Simulation summary

We ran PET-MAD-S 1.6+D3(BJ) (machine-learned potential) on CsClF6 (R-3m) and found that its incompressibility is 16 GPa.
When BaPdAlIn (R3m) (on the lattice of BaPdZnIn) is calculated with DFT-r2SCAN, the lowest optical phonon frequency at Γ (imaginary shown as negative) is 71.79 1/cm.
We ran DFT-HSE06 on Cs2CaMgP2 (P-4m2) and found that its calculated energy gap is 2.13 eV.
When Mg2CdO3 (P42/mmc) is calculated with DFT-HSE06, the calculated energy gap is 2.88 eV.
When TlPbI3 (I4/mcm) is calculated with DFT-PBEsol, the calculated min. direct gap is 1.392 eV. In experiments on TlPbI3 (Cmcm), the band gap is 2.3 eV.
We ran HSEsol on fcc Ir (Fm-3m) (-0.8% biaxial strain in the (111) plane) and found that its calculated energy gap is 0.00 eV. In experiments on unstrained Ir (fcc, Fm-3m), the band gap is 0 eV (a metal, no gap).
We ran DFT-PBEsol on Sc3Os3Ge2Si (P-62m) (remark: without LO-TO splitting) and found that its highest optical phonon frequency at Γ is 446 1/cm.
We ran PBEsol+SOC on CoPdNi4 (P2/m) and found that its total magnetic moment per atom is 0.78 μB per atom.
We ran SevenNet-0 (machine-learned potential) on NbW5 (P-1) and found that its frequency of the highest optical mode at Γ in the computed cell is 210.8 1/cm.
When ZrW2S5Se (Cm) is calculated with r2SCAN+rVV10, the average nearest-neighbor distance at the 6-coordinate W site is 2.473 Å.
We ran r2SCAN+D3(BJ) on HfZrPtSe6 (P3m1) and found that its average volume per atom is 24.0 Å³ per atom.
When LiTi2As3 (P-4m2) is calculated with DFT-r2SCAN, the ΔHf is -0.72 eV/atom.
We ran DFT-PBEsol on AgHg2ScSe4 (I-42m) and found that its calculated min. direct gap is 0.666 eV.
We ran DFT-r2SCAN on Al5P2Sb3 (R3m) and found that its me* is 0.18 m₀.
When Cs2InGaSe4 (C2) is calculated with DFT-PBEsol, the ΔHf is -0.93 eV/atom.
When VHf2WC4 (Pmmm) is calculated with MACE-MPA-0 (machine-learned potential), the VRH shear modulus G is 184.6 GPa, the modulus of elasticity (Hill average) is 459.2 GPa, the Hill-averaged Poisson ratio is 0.244, the polycrystalline longitudinal elastic wave velocity vl is 6.758 km/s, the transverse elastic wave velocity in the polycrystal is 3.934 km/s and the θD^el is 581.9 K.
When MgZn2S2Te (Imm2) is calculated with DFT-PBEsol, the me* is 0.16 m₀.
When Cd4Zn4S7Se (P3m1) is calculated with r2SCAN-L (remark: doubtful: it includes the strain energy of another functional's geometry), the ΔHf is -0.81 eV/atom.
When In3GaSe3S (R3m) (at 3 GPa) is calculated with rVV10 (remark: doubtful: the gap is so narrow that the bands may be crossed or inverted), the calculated min. direct gap is 0.136 eV.
When BAl6Sb3As4 (C2/m) is calculated with DFT-HSE06, the calculated energy gap is 0.00 eV.
When inverse perovskite Sc3InN (-3% uniaxial strain along [111]) is calculated with DFT-r2SCAN, the lattice parameter a is 4.428 Å, the density is 5.048 g/cm3, the mean nearest-neighbour (NN) spacing is 2.390 Å, the shortest Sc–neighbor distance in the first coordination shell is 2.214 Å, the maximum first-shell bond length around scandium is 2.214 Å and the average strain perpendicular to the loading direction is 0.579 %. Experimentally, unstrained Sc3InN (Pm-3m) has a = 4.448 Å (diffraction).
When KNaBaSn (F-43m) is calculated with B1WC, the calculated min. direct gap is 1.391 eV.
When Al5AsSb4 (R3m) (at 1.5 GPa) is calculated with DFT-PBEsol (remark: without LO-TO splitting), the highest optical phonon frequency at Γ is 362 1/cm.
We ran HISS on Sn3Ge2Si3 (P3m1) and found that its incompressibility is 68 GPa.